[PBE] TiPt2NiSi4 in Pm: lattice parameter along the a axis = 5.511 Å, lattice parameter b = 3.507 Å, lattice parameter c = 6.124 Å, density = 8.546 g/cm³, mean nearest-neighbour distance = 2.428 Å, conventional unit cell angle β = 90.82 deg
[r2SCAN] Ba3Ti2SnO9 in Cmmm, (001)-plane biaxial strain: -3% (remark: doubtful): harmonic mean of the directional hole effective masses = 1.204 m_0
[PET-OMat-S (machine-learned potential)] YAl7N8 in P4/mmm: mean atomic volume = 9.5 Å³/atom
[LDA] Al3B5C in Amm2, (001)-plane biaxial strain: -1.5%: density of states within about 0.2 eV of the Fermi energy = 0.167 states/eV per atom
[PBE] LaLuAl2O6 in R32: conduction-band effective mass = 1.84 m_0
[PBEsol] double perovskite Ba2ScNbO6 in Fm-3m: Debye temperature ΘD from the average sound velocity = 552.5 K
[SevenNet-0 (machine-learned potential)] PdAs6H12O4 in C2/m (remark: doubtful: it includes the strain energy of another functional's geometry): formation energy from the elements = -0.17 eV per atom
[LDA] RbCuGaN2 in P-4m2: calculated energy band gap = 0.00 eV
[r2SCAN] MgGe3O7 in C2: lattice parameter along the a axis = 6.550 Å, lattice parameter b = 8.088 Å, lattice parameter c = 4.738 Å, density = 4.817 g/cm³, mean nearest-neighbour distance = 1.778 Å, conventional unit cell angle β = 103.4 deg
[PBE] TiSnO4 in P-3m1, under 2 GPa: mean atomic volume = 26.4 Å³/atom
[PBEsol] Ce3ZrO8 in C2/m, +1.5% biaxial strain in the (100) plane, other dimensions held (remark: doubtful): harmonic mean of the directional hole effective masses = 1.784 m_0
[r2SCAN] hcp Pd in P63/mmc: density of states within about 0.2 eV of the Fermi energy = 2.200 states/eV per atom, average Fermi velocity = 2.585 10⁵ m/s, VRH shear modulus G = 30.27 GPa, E_Hill = 86.08 GPa, elastic tensor component C11 = 236.9 GPa, elastic tensor component C12 = 194.0 GPa; vs measured: Pd (Fm-3m): shear modulus = 44 GPa (ultrasonic pulse-echo overlap), Young's modulus = 112 GPa
[AM05] MnP-type WP in Pnma, (001)-plane biaxial strain: +1.5%: density of states within about 0.2 eV of the Fermi energy = 0.427 states/eV per atom
[PBEsol] Ge2Sn4S3Se3 in P2/m: mean atomic volume = 23.4 Å³/atom
[HSE06@PBE] CdSn3O4, 2D form, -1% in-plane uniaxial strain perpendicular to the shortest lattice vector (remark: doubtful): ionisation energy = 5.09 eV
[PBE] In4P3N in P-43m, (001)-plane biaxial strain: -1.6%: calculated energy band gap = 0.00 eV
[AM05] Ag2CdGeSe4 in Aem2 (remark: doubtful: it includes the strain energy of another functional's geometry): formation energy from the elements = -0.28 eV per atom
[SevenNet-l3i5 (machine-learned potential)] Ba3CdF8 in Pm, ε = +2.4% along [100], all other strain components zero: total energy per atom referenced to zero strain = 2.275 meV per atom, σ (uniaxial, tension positive) = 1.620 GPa
[LDA] Ta2Mo4CN5 in P3m1, (0001)-plane biaxial strain: -2%: density of states within about 0.4 eV of the Fermi energy = 0.367 states/eV per atom
[PBEsol] Y2GeTiO6 in R32: density = 4.697 g/cm³, mean nearest-neighbour distance = 1.984 Å, lattice parameter along the a axis = 5.704 Å, lattice parameter c = 14.85 Å, mean distance d_avg of the 3 nearest atoms from the Ge site = 2.079 Å
[PBE] rocksalt AgF in Fm-3m, (001)-plane biaxial strain: +0.75%: total energy per atom referenced to zero strain = 0.131 meV per atom, mean in-plane stress (negative in compression) = 0.239 GPa
[PBE+D3(BJ)] CdI2-type HfS2: mean atomic volume = 21.6 Å³/atom
[GFN1-xTB (tight binding)] Ge2Si3 in R3m, -2.4% biaxial strain in the (0001) plane: total energy per atom referenced to zero strain = 14.16 meV per atom, mean in-plane stress (negative in compression) = -4.315 GPa
[PET-OMAD-S+D3(BJ) (machine-learned potential)] Bi4Te2Se in R-3m (remark: without LO-TO splitting): highest-frequency Γ mode without LO–TO splitting = 138 cm-1